{"formula": "intermetallic Ru5Pt3", "sg": "P-6m2, no. 187", "case": "+2% biaxial strain in the (0001) plane, other dimensions held", "xc": "DFT-r2SCAN", "density of states within about 0.2 eV of the Fermi level [states/eV per atom]": 1.147, "energy relative to the unstrained cell [meV/atom]": 23.83, "mean in-plane stress, positive in tension [GPa]": 12.76}
{"formula": "C15 ZrMo2", "sg": "Fd-3m, no. 227", "xc": "DFT-PBEsol", "density of states within about 0.2 eV of the Fermi level [states/eV per atom]": 0.558}
{"formula": "Fe2CoNi", "sg": "P4/mmm", "case": "+2% biaxial strain in the (001) plane, other dimensions held", "xc": "DFT-PBEsol", "density of states within about 0.2 eV of the Fermi level [states/eV per atom]": 1.189, "mean Fermi velocity [10⁵ m/s]": 2.478, "spin polarisation near the Fermi level [%]": -74.92, "largest spin moment on one atom [μB]": 2.715, "energy relative to the unstrained cell [meV/atom]": 11.43, "mean in-plane stress, positive in tension [GPa]": 8.149}
{"formula": "intermetallic TiCoCuAg", "sg": "P4mm, no. 99", "xc": "DFT-PBE", "density of states within about 0.2 eV of the Fermi level [states/eV per atom]": 0.894}
{"formula": "intermetallic HfFe2", "sg": "Fd-3m, no. 227", "xc": "DFT-PBE", "density of states within about 0.2 eV of the Fermi level [states/eV per atom]": 0.700, "spin polarisation near the Fermi level [%]": -1.37, "largest spin moment on one atom [μB]": 1.882}
{"formula": "AsSb3", "sg": "Cm, no. 8", "case": "-0.5% biaxial strain in the (100) plane", "xc": "rVV10", "remark": "doubtful", "density of states within about 0.2 eV of the Fermi level [states/eV per atom]": 0.104}
{"formula": "intermetallic RuCu", "sg": "Pm-3m, no. 221", "case": "on the lattice of NiCu", "xc": "DFT-PBEsol", "density of states within about 0.2 eV of the Fermi level [states/eV per atom]": 0.937, "mean Fermi velocity [10⁵ m/s]": 4.661}
{"formula": "Hf3ZrC3N", "sg": "Pmmm, no. 47", "xc": "DFT-r2SCAN", "density of states within about 0.2 eV of the Fermi level [states/eV per atom]": 0.162}
{"formula": "Pb2CuO2Cl2", "sg": "I4/mmm, no. 139", "xc": "LDA+U", "density of states within about 0.2 eV of the Fermi level [states/eV per atom]": 0.132}
{"formula": "intermetallic SrVBi2", "sg": "I4/mmm, no. 139", "case": "-1.5% biaxial strain in the (001) plane", "xc": "DFT-r2SCAN", "density of states within about 0.2 eV of the Fermi level [states/eV per atom]": 0.372, "spin polarisation near the Fermi level [%]": 77.10, "largest spin moment on one atom [μB]": 2.716}
{"formula": "TaNb3C2N2", "sg": "Cm, no. 8", "case": "-2% uniaxial strain along [010]", "xc": "DFT (LDA)", "density of states within about 0.2 eV of the Fermi level [states/eV per atom]": 0.421, "energy relative to the unstrained cell [meV/atom]": 2.357, "uniaxial stress, positive in tension [GPa]": -2.897}
{"formula": "CoCuAl5", "sg": "Cm", "xc": "SCAN", "density of states within about 0.2 eV of the Fermi level [states/eV per atom]": 0.409}
{"formula": "V2Se5 (vanadium selenide)", "sg": "I4/mmm, no. 139", "case": "at 6 GPa", "xc": "DFT-PBE", "remark": "doubtful: the k-mesh, or the interpolation on it, may be too coarse", "density of states within about 0.2 eV of the Fermi level [states/eV per atom]": 0.685}
{"formula": "La2TiCoO6", "sg": "Fm-3m", "expt.": "La2TiCoO6 (P21/c): ordered moment 2.88 μB (for Co, 1.5 K, neutron powder diffraction)", "xc": "DFT-r2SCAN", "density of states within about 0.2 eV of the Fermi level [states/eV per atom]": 0.471, "spin polarisation near the Fermi level [%]": -100, "largest spin moment on one atom [μB]": 2.659}
{"formula": "Ta2MoCN2", "sg": "Amm2", "xc": "DFT-PBEsol", "density of states within about 0.2 eV of the Fermi level [states/eV per atom]": 0.184}
{"formula": "RuIr2Si6", "sg": "I4/mmm", "xc": "DFT-PBEsol", "density of states within about 0.2 eV of the Fermi level [states/eV per atom]": 0.436}
{"formula": "TiNbSi2 (titanium niobium silicide)", "sg": "Immm, no. 71", "xc": "DFT-PBE", "density of states within about 0.2 eV of the Fermi level [states/eV per atom]": 0.484, "mean Fermi velocity [10⁵ m/s]": 5.265}
{"formula": "intermetallic Fe5Co3", "sg": "Im-3m, no. 229", "case": "+3% biaxial strain in the (111) plane, other dimensions held", "xc": "DFT-PBEsol", "density of states within about 0.2 eV of the Fermi level [states/eV per atom]": 0.441, "spin polarisation near the Fermi level [%]": -26.95, "largest spin moment on one atom [μB]": 2.709, "energy relative to the unstrained cell [meV/atom]": 30.00, "mean in-plane stress, positive in tension [GPa]": 13.93}
{"formula": "Ge7C", "sg": "P3m1", "case": "+1.6% biaxial strain in the (0001) plane", "xc": "revTPSS", "remark": "doubtful: the k-mesh, or the interpolation on it, may be too coarse", "density of states within about 0.2 eV of the Fermi level [states/eV per atom]": 0.097}
{"formula": "HfTi3Si4 (hafnium titanium silicide)", "sg": "Pm, no. 6", "case": "+0.5% biaxial strain in the (001) plane", "xc": "DFT-PBE", "density of states within about 0.2 eV of the Fermi level [states/eV per atom]": 0.284}
{"formula": "HfTi3Si2Ge2", "sg": "Pm, no. 6", "xc": "DFT (LDA)", "density of states within about 0.2 eV of the Fermi level [states/eV per atom]": 0.280}
{"formula": "CdSn2As2 (cadmium tin arsenide)", "sg": "R-3m, no. 166", "xc": "PBE+D3", "density of states within about 0.2 eV of the Fermi level [states/eV per atom]": 0.273}
{"formula": "VAlO3", "sg": "R32", "case": "+3% uniaxial strain along [11-20]", "xc": "revPBE", "density of states within about 0.2 eV of the Fermi level [states/eV per atom]": 0.486, "spin polarisation near the Fermi level [%]": 100, "largest spin moment on one atom [μB]": 1.825}
{"formula": "intermetallic Mn2Fe2PtNi5", "sg": "P4mm, no. 99", "case": "+1% uniaxial strain along [001], other dimensions held", "xc": "DFT-PBE", "density of states within about 0.2 eV of the Fermi level [states/eV per atom]": 1.007, "spin polarisation near the Fermi level [%]": -43.00, "largest spin moment on one atom [μB]": 3.370, "energy relative to the unstrained cell [meV/atom]": 0.922, "uniaxial stress, positive in tension [GPa]": 2.212}